Calculated properties

According to r²SCAN, AlZn2Y [Amm2] has a volume of 18.5 A^3/atom.
According to r²SCAN, ZnPd3Ag2 [P4/mmm] has a volume of 15.3 A^3/atom.
At the SOGGA level, chalcopyrite-type SnZnSb2 shows a volume of 30.7 A^3/atom.
At the GGA-PBEsol level, Rh2InSn3 [Fmm2] shows a volume of 19.3 A^3/atom.
At the PET-OMAD-S+D3(BJ) (machine-learned potential) level, HfSeH2 [R-3m] shows a volume of 11.7 A^3/atom.
At the rVV10 level, Si3GeTe4I4 [P1] (-0.75% biaxial strain in the (010) plane) shows a volume of 35.5 A^3/atom.
At the PET-OMat-S (machine-learned potential) level, AgKC2 [P4/mmm] (-1.5% biaxial strain in the (110) plane) shows a volume of 24.5 A^3/atom.
At the SevenNet-0+D3(BJ) (machine-learned potential) level, SrLa2S2F4 [I4/mmm] shows a volume of 17.9 A^3/atom.
At the rVV10+SOC level, AlGa3P2Sb2 [Cmm2] (+1.5% uniaxial strain along [001]) shows a volume of 25.7 A^3/atom.
At the rVV10 level, C2F4 [P2_1/c] (at 1 GPa) shows a volume of 11.5 A^3/atom.
At the rSCAN level, RbNaMgCl4 [I4mm] shows a volume of 26.6 A^3/atom.
At the vdW-DF3-opt1 level, CuAg2Mg [I4/mmm] (+2.4% biaxial strain in the (110) plane) shows a volume of 16.1 A^3/atom.
According to PET-OMat-S (machine-learned potential), FeMn4 [I4/m] (at 4 GPa) has a volume of 10.9 A^3/atom.
As measured, unstrained BiBaO3 (R-3) has a volume of 16.52 Å³/atom (diffraction). According to optB88-vdW, rhombohedral BiBaO3 (+0.8% uniaxial strain along [0001]) has a volume of 17.5 A^3/atom.
According to WC, Sn5C3Ge2 [I-4m2] has a volume of 21.0 A^3/atom.
At the r²SCAN level, Al2GaInP4 [Amm2] shows a volume of 21.6 A^3/atom.
According to GGA-PBEsol, Nb2Ca4Se9 [P6_3/m] has a volume of 27.2 A^3/atom.
At the HSE level, SnHgAg2S4 [I-42m] shows a volume of 24.9 A^3/atom.
At the r²SCAN level, AlNi2W [P4/mmm] shows a volume of 12.3 A^3/atom.
According to HSE, Ta5Si [R-3m] has a volume of 17.8 A^3/atom.
According to SOGGA11, Ni2RhTi [P4/mmm] has a volume of 13.2 A^3/atom.
At the PET-MAD-S 1.6+D3(BJ) (machine-learned potential) level, Cd2HgZn3S6 [P3m1] shows a volume of 22.1 A^3/atom.
According to LDA, Cd3Zn2S2Te3 [Imm2] has a volume of 26.8 A^3/atom.
At the GFN1-xTB (tight binding) level, Al3P2As [Imm2] (+0.5% biaxial strain in the (100) plane) shows a volume of 21.6 A^3/atom.
According to r2SCAN0+SOC, Ti2Fe3P2 [R3m] has a volume of 11.5 A^3/atom.
At the r²SCAN level, AlCd2AgTe4 [I-42m] (+1.5% biaxial strain in the (001) plane) shows a volume of 33.2 A^3/atom.
According to HSE, IrTiTa2 [Fm-3m] has a volume of 16.1 A^3/atom.
At the optB88-vdW level, SnPt2Mg [I4/mmm] shows a volume of 17.3 A^3/atom.
According to GGA-PBEsol, SrCaCd4O6 [C2] has a volume of 13.6 A^3/atom.
According to r2SCAN+rVV10, Pd8Ga [I4/mmm] has a volume of 14.6 A^3/atom.
According to r2SCAN+SOC, BaCaHgSb2 [Cmc21] has a volume of 33.1 A^3/atom.
At the GGA-PBEsol level, Ti4GeC2S [P-6m2] shows a volume of 12.6 A^3/atom.